Calculations on CuCd2GaS4 (space group I-42m, tetragonal) (-1.2% isotropic strain within the (100) plane) with PBE yield a c-axis lattice parameter of 11.26 Å, a mass density of 4.543 g/cm^3, an average distance from each atom to its closest neighbor of 2.383 Å, a min. S–1NN distance of 2.328 Å, a distance from S to its farthest first-shell neighbor of 2.543 Å and an out-of-plane strain normal to (100) of 1.564 %.
Calculations on Pb2GaNbO6 (space group Amm2, orthorhombic) with LDA yield a ΔEf of -2.22 eV atom⁻¹.
With PBE+U, we obtain for LiCu2VO3 (space group Pnnm, orthorhombic) an atomic volume of 12.0 Å³/atom.
With PBE, we obtain for FeCo3B4 (space group Pm) (+0.5% uniaxial strain along [001]) a D(E) averaged from about 0.2 eV below to about 0.2 eV above EF of 0.504 states/eV per atom, an electron spin polarization in an energy window around EF of -46.01 %, a largest local magnetic moment (spin contribution) of 1.041 μB, a strain energy of 0.183 meV per atom and a tension-positive uniaxial stress of 1.309 GPa.
Experimentally, SrFeO2 (P4/mmm) has a volume of 13.84 Å³/atom (diffraction). With optB88-vdW, we obtain for infinite-layer SrFeO2 (space group P4/mmm, tetragonal) (AFM stacking of FM (110) layers) an atomic volume of 13.8 Å³/atom.
Measurements on LuTaO4 (P2/c) find a volume of 11.92 Å³/atom (diffraction). With PBEsol, we obtain for LuTaO4 (space group P-4m2, tetragonal) an atomic volume of 11.0 Å³/atom.
Calculations on Y6ScInN8 (space group P2/m, monoclinic) with LAK yield a hole conductivity effective mass (directional harmonic mean) of 0.508 m₀.
Experimentally, CoAl (Pm-3m) has a bulk modulus of 162 GPa. With PBE, we obtain for B2 CoAl (space group Pm-3m) a bulk elastic modulus of 179 GPa.
As measured, unstrained CdSe (P63mc) has a volume of 28.05 Å³/atom (diffraction). Calculations on wurtzite CdSe (space group P63mc) (+1% uniaxial strain along [0001]) with PET-OMat-S (machine-learned potential) yield an atomic volume of 30.0 Å³/atom.
With PBEsol, we obtain for GeSi2C2Sn (space group P3m1, trigonal) a D(E) averaged from about 0.4 eV below to about 0.4 eV above EF of 0.135 states/eV per atom.
Calculations on Hf3Zr2N5 (space group C2/m) with PBE yield a cell length a of 10.70 Å, a b lattice parameter of 3.218 Å, a c-axis lattice parameter of 7.915 Å, a mass density of 11.04 g/cm^3, an average distance from each atom to its closest neighbor of 2.259 Å and a β angle of the conventional unit cell of 119.6 deg.
In experiments on unstrained BaZrS3 (Pnma), the band gap is 1.92 eV (single crystal, 295 K, band-to-band photoluminescence). Calculations on GdFeO3-type BaZrS3 (-3% isotropic strain within the (010) plane) with HSE06@PBE yield a calculated VBM–CBM gap of 1.88 eV.